Calculated properties

Within DFT-PBE, SnSi3 (tin silicide) (Pmma) (under uniaxial strain of +3% in the [010] direction) (remark: doubtful: the k-mesh, or the interpolation on it, may be too coarse) is found to have a DOS within ~0.2 eV of EF of 0.173 states/eV per atom. Within DFT-PBEsol, Pt2Ag2AlAs (platinum silver aluminum arsenide) (P4mm) is found to have a V/N of 16.8 Å^3/atom. HfTi3Si4 (hafnium titanium silicide) (Pmn21) was studied in DFT (LDA), where its V/N equals 14.7 Å^3/atom. Bi2MnFeO6 (bismuth manganese iron oxide) (P4/mmm) was studied in DFT-PBE, where its DOS within ~0.2 eV of EF equals 0.375 states/eV per atom, its spin polarization near the Fermi level equals -42.31 % and its maximum atom-resolved spin moment equals 3.248 μ_B. Within PET-MAD-S 1.6 (machine-learned potential), Cd5SSe2Te2 (Imm2) (remark: without LO-TO splitting) is found to have a highest optical phonon frequency at Γ of 204 1/cm. A two-dimensional crystal of BiSb3Se2Te4 (uniaxial strain of +1% parallel to the shortest primitive vector) was studied in TPSS, where its valence band maximum below the vacuum level equals 5.12 eV. SnSiGe2 (P3m1) (under uniaxial strain of +3.6% in the [1-100] direction) was studied in DFT-PBE, where its a-axis length equals 4.274 angstrom, its unit cell dimension c equals 13.66 angstrom, its mass density equals 4.596 g/cm^3, its nearest-neighbor distance averaged over all atoms equals 2.512 angstrom, its shortest Ge–neighbor distance in the first coordination shell equals 2.442 angstrom and its distance from germanium to the furthest atom in its first coordination sphere equals 2.686 angstrom. Within revPBE, In2GaAlO6 (indium gallium aluminum oxide) (R3) (uniaxial ε_[0001] = +2%, ε⊥ = 0) is found to have a harmonic mean of the directional hole effective masses of 1.661 m₀. MoVS4 (molybdenum vanadium sulfide) (P-6m2) (0.5 GPa) was studied in rev-vdW-DF2, where its a-axis length equals 3.159 angstrom, its unit cell dimension c equals 11.98 angstrom, its mass density equals 4.414 g/cm^3, its nearest-neighbor distance averaged over all atoms equals 2.377 angstrom, its shortest Mo–neighbor distance in the first coordination shell equals 2.405 angstrom and its distance from molybdenum to the furthest atom in its first coordination sphere equals 2.405 angstrom. Within PBE+D3(BJ), InGa3S4 (indium gallium sulfide) (P3m1) is found to have an a-axis length of 3.667 angstrom, a unit cell dimension c of 15.60 angstrom, a mass density of 4.133 g/cm^3, a nearest-neighbor distance averaged over all atoms of 2.401 angstrom, a shortest Ga–neighbor distance in the first coordination shell of 2.371 angstrom and a distance from gallium to the furthest atom in its first coordination sphere of 2.617 angstrom. Within DFT-PBEsol, WReO6 (tungsten rhenium oxide) (P4/mmm) (3 GPa) is found to have a V/N of 13.4 Å^3/atom. Within GFN1-xTB (tight binding), 2H-NbSe2 (under biaxial strain of -0.5% in the (0001) plane) (remark: doubtful: it relaxed to a cell whose proportions differ from the given one's by over 8%) is found to have a V/N of 17.4 Å^3/atom. Experiment gives unstrained NbSe2 (P63/mmc) a volume of 21.44 Å³/atom (diffraction).